First-principles data

Ir2 Si2 U1 (#129) by DFT-LDA (remark: not the ground state) → volume 16.0 Å³ per atom; vs expt.: volume 16.25 Å³/atom (diffraction)
Cd1 Mg2 O4 Sn1 (#25) by vdW-DF-cx (remark: doubtful: it relaxed to a cell whose proportions differ from the given one's by over 8%) → volume 15.2 Å³ per atom
Rh1 Sn2 (#225) by GGA-PBEsol → volume 21.1 Å³ per atom; vs expt.: Rh1 Sn2 (I4/mcm): volume 19.25 Å³/atom (diffraction)
Ca3Al2S5Se (R3) by GGA-PBEsol → volume 24.6 Å³ per atom